Calculated properties

r²SCAN+D4 run on monoclinic TeO₂ (P2₁/c) finished: volume = 13.2 Å3/atom [experiment: TeO2 (P41212): volume 14.70 Å³/atom (diffraction)]
r²SCAN+rVV10 run on triclinic BiGaO₂ (P1) finished: formation energy per atom = -1.56 eV per atom
r²SCAN+rVV10 run on orthorhombic FeGeS₂ (Pbcm) (remark: the magnetic order is undecided) finished: maximum local magnetic moment = 3.46 μB, saturation magnetic polarisation Js = 0.00 T, absolute value of the spin polarization at EF = 0.00 %
r²SCAN run on Zr3N (Im-3) finished: volume = 18.8 Å3/atom
GGA-PBEsol run on trigonal Fe₂Pd₃CuAl₆ (P3̄m1), (0001) surface finished: E_surf = 1.48 J m⁻²
r²SCAN run on Li3MnN2 (Ibam) finished: modulus of rigidity = 57 GPa, tensile modulus = 139 GPa
r²SCAN run on K5HfO3N (P-1) finished: formation energy per atom = -1.64 eV per atom
r²SCAN+rVV10 run on TlSe-type TlInSe₂ finished: static relative permittivity = 29.1
r²SCAN+rVV10 run on orthorhombic IrZn₂Sb (Cmcm) finished: formation energy per atom = -0.12 eV per atom
r²SCAN+DMFT at 600 K with a fixed double counting run on lacunar spinel GeV₄S₈, double counting: fixed, bands: r2scan, kelvin: 600 finished: magnetic-ion share of the DMFT DOS at the gap edge where that share is smaller (0 if gapless or if a wide band sets the gap) = 0.00 %
r²SCAN run on monoclinic ZrSbAs (P2/m) finished: net magnetization = 0.00 Bohr magnetons per atom
r²SCAN+U run on CrWO4 (P-421m) finished: calculated density = 7.75 g/cm^3, signed distance to the hull of all other phases (positive above) = -24 meV per atom
r²SCAN+U run on tetragonal RaLaV₂O₆ (P4/nmm) finished: calculated density = 7.50 g/cm^3, signed distance to the hull of all other phases (positive above) = 38 meV per atom
r²SCAN+U run on monoclinic Fe₂MoO₆ (Cm) finished: formation energy per atom = -1.69 eV per atom
a learned potential run on hexagonal LiPtSb (P6₃/mmc) finished: energy above this phase of the lowest-lying other polymorph found by crystal structure prediction (both optimised with a machine-learned force field) = -56 meV per atom
r²SCAN+U run on CrMoO3 (P-3), (0001) surface finished: E_surf = 1.71 J m⁻²
r²SCAN run on tetragonal BaAg₂SiS₄ (I4̄2m) finished: calculated density = 4.58 g/cm^3, signed distance to the hull of all other phases (positive above) = -26 meV per atom, atomisation energy per atom = 4.10 eV per atom
r²SCAN run on Ca3Al2Si3O12 (Ia-3d), (110) surface, another cut (remark: may be polar) finished: E_surf = 2.28 J m⁻²
r²SCAN run on triclinic InAlSi₂S₆ (P1), metal: Li, role: anode finished: mean Li half-cell voltage on discharge to 0.05 V = 0.87 V, lithium storage capacity with a lower cutoff voltage of 0.05 V = 1801 mAh/g, ΔV/V0 after Li uptake to a lower cutoff of 0.05 V = 149 %
r²SCAN run on MgZnBeO3 (Cc) finished: formation energy per atom = -2.47 eV per atom
r²SCAN+DMFT at 600 K run on monoclinic Ti₂Si₂O₇ (C2/m), double counting: following, bands: r2scan, kelvin: 600 finished: magnetic-ion share of the DMFT DOS at the gap edge where that share is smaller (0 if gapless or if a wide band sets the gap) = 92 %
r²SCAN run on Na2BeO2 (P21/c), (011) surface finished: E_surf = 0.67 J m⁻²
r²SCAN run on tetragonal Sr₅Sn₂Ge (I4/mmm) finished: calculated density = 3.95 g/cm^3, signed distance to the hull of all other phases (positive above) = 297 meV per atom, atomisation energy per atom = 2.87 eV per atom, density of states at the Fermi energy = 0.73 per eV per atom
r²SCAN+rVV10 run on tetragonal MoGeBi (I4/mmm) finished: formation energy per atom = 0.10 eV per atom